Simulation summary

When ordered Hf0.5Zr0.5SnSe4 (space group P-1, No. 2) is calculated with rVV10, the density of states within about 0.4 eV of the Fermi level is 0.375 states/eV per atom, the shear modulus (Hill average) is 15.22 GPa, the Young's modulus (Hill average) is 39.86 GPa, the highest zone-centre vibration of the computed cell is 219.2 cm⁻¹, the energy of mixing from ZrSnSe4 and HfSnSe4 in the C2/m structure is 0.129 meV/atom and the Poisson's ratio (Hill average) is 0.309.
We ran r2SCAN on CdHg4Te5 (space group Imm2) and found that its computed band gap is 0.0 eV. In the lab, Hg0.8Cd0.2Te (alloy, F-43m) shows a band gap of 0.16 eV (298 K, optical absorption).
We ran SevenNet-0 (machine-learned potential) on Ca2ThTe2S2 (space group Cmmm, No. 65) and found that its shear modulus (Hill average) is 15.95 GPa, its Young's modulus (Hill average) is 41.18 GPa, its highest zone-centre vibration of the computed cell is 231.5 cm⁻¹, its energy of mixing from Ca2ThTe4 and Ca2ThS4 in the Cmmm structure is 37.68 meV/atom, its Poisson's ratio (Hill average) is 0.291 and its longitudinal speed of sound in a polycrystal is 3.362 km/s.
We ran PET-OMat-S (machine-learned potential) on PbNb2GaSb2 (space group P-4m2) (on the lattice of GeNb2GaSb2) and found that its lowest optical phonon at the zone centre (negative if imaginary) is 80.31 cm⁻¹.
We ran HSE06 on SrNiBr6 (space group R-3m, No. 166) (in the RaNiBr6 lattice) (remark: doubtful) and found that its computed band gap is 0.7 eV.
When LiAs3 (space group C2/m, No. 12) is calculated with r2SCAN, the mean distance from the As site to its first shell of neighbours is 2.576 Å.
When Mg2PtAuGa (space group C2/c) is calculated with r2SCAN, the density of states within about 0.4 eV of the Fermi level is 0.293 states/eV per atom and the highest zone-centre vibration of the computed cell is 283.5 cm⁻¹.
When Mo3Au2 (space group I4/mmm, No. 139) is calculated with r2SCAN+SOC, the formation energy is 0.2 eV/atom.
We ran MS2 on TiMo2Mn (space group F-43m, No. 216) and found that its volume is 14 Å³/atom.
We ran HSE06 on CsRb2NbSe3Te (space group Cm, No. 8) ([010] axis strained uniaxially by +2%) and found that its lowest optical phonon at the zone centre (negative if imaginary) is 24.17 cm⁻¹.
When MgSnBr6 (space group R-3, No. 148) (biaxial ε∥ = +1.5%, (0001) plane) is calculated with r2SCAN, the energy relative to the unstrained cell is 1.488 meV/atom and the mean in-plane stress, positive in tension is 0.526 GPa.
When Sr2TiGeO6 (space group C2/m, No. 12) (in the Sr2TiSnO6 lattice) is calculated with HISS, the computed band gap is 4.7 eV.
When Al6GaSb3As4 (space group R3m, No. 160) is calculated with SevenNet-l3i5 (machine-learned potential), the elastic constant C44 is 22.03 GPa, the Poisson's ratio (Hill average) is 0.312, the Vickers hardness (empirical estimate) is 3.676 GPa, the longitudinal speed of sound in a polycrystal is 4.713 km/s, the transverse speed of sound in a polycrystal is 2.464 km/s and the elastic Debye temperature is 275.2 K.
We ran HSE06 on zircon-type LuVO4 (space group I41/amd) (at 6 GPa) and found that its computed band gap is 4.5 eV. In the lab, LuVO4 (I41/amd) at ambient pressure shows a band gap of 3.8 eV (single crystal).
We ran HSE12s on MgSbAs (space group I212121) and found that its electron effective mass is 0.19 m_e.
When RuSF (space group P3m1, No. 156) is calculated with HSE06, the largest spin moment on one atom is 0.626 μB.
When SrMg2Zr2O7 (space group Imm2, No. 44) (in the SrMg2Ti2O7 lattice) is calculated with PBEsol (remark: without LO-TO splitting), the highest zone-center phonon is 903 cm-1.
When ordered Zr1.5Hf0.5Cu (space group P4/mmm, No. 123) is calculated with PBEsol, the resistivity times mean free path, ρλ (in the basal plane) is 11.33 10⁻¹⁶ Ω m², the resistivity times mean free path, ρλ (along c) is 23.05 10⁻¹⁶ Ω m², the Poisson's ratio (Hill average) is 0.356, the longitudinal speed of sound in a polycrystal is 4.405 km/s, the transverse speed of sound in a polycrystal is 2.081 km/s and the elastic Debye temperature is 263.9 K.
When LaNiSn2Ge (space group I4mm, No. 107) is calculated with WC, the density of states within about 0.2 eV of the Fermi level is 0.319 states/eV per atom.
When TiWCu (space group P4/nmm) is calculated with optPBE-vdW, the formation energy is -0.1 eV/atom.
We ran r2SCAN on Ca2MoO5 (space group C2, No. 5) and found that its lowest optical phonon at the zone centre (negative if imaginary) is 164.2 cm⁻¹.
We ran PET-OMAD-S (machine-learned potential) on NbPtGa (space group F-43m, No. 216) and found that its lowest optical phonon at the zone centre (negative if imaginary) is 193.9 cm⁻¹.
We ran GW (G0W0 from PBEsol) on HfTiPtS6 (space group P3m1) and found that its computed band gap is 1.2 eV.
When CdSiP2 chalcopyrite (biaxial ε∥ = +2%, (100) plane) is calculated with r2SCAN+D3(BJ), the computed band gap is 1.8 eV. In experiments on unstrained CdSiP2 (chalcopyrite, I-42d), the band gap is 2.2 eV (298 K).
We ran HSE06 on Cu3Sn (space group P6_3/mmc, No. 194) (biaxial ε∥ = -2%, (0001) plane) and found that its computed band gap is 0.0 eV. As measured, unstrained Cu3Sn (Cmcm) has a band gap of 0 eV (metallic, no gap).
When CuCoS2 (space group P21/m) is calculated with HSE06 (remark: doubtful), the highest zone-centre vibration of the computed cell is 466.5 cm⁻¹.
We ran HSEsol+SOC on Ga2InNSbAs (space group Cm, No. 8) and found that its computed band gap is 0.0 eV.
We ran HISS on Sr3BiBr3 (space group Pm-3m) and found that its lowest optical phonon at the zone centre (negative if imaginary) is 39.55 cm⁻¹.
When Rh5Co (space group P4/mmm, No. 123) (under 1.5 GPa) is calculated with r2SCAN (remark: doubtful), the volume is 13 Å³/atom.
When SrAg2P2 (space group I4/mmm, No. 139) is calculated with r2SCAN, the volume is 20 Å³/atom.
We ran PBEsol+DMFT on Co3PdNi8 (space group C2/m, No. 12) and found that its largest lasting moment of a d shell in the paramagnet is 1.406 μB, its largest instantaneous moment of a d shell is 1.804 μB and its mass enhancement of the quasiparticles is 2.862.
When paraelectric BaAl2O4 ([1-100] axis strained uniaxially by -1.5%) is calculated with B3LYP+SOC, the lowest optical phonon at the zone centre (negative if imaginary) is 50.20 cm⁻¹.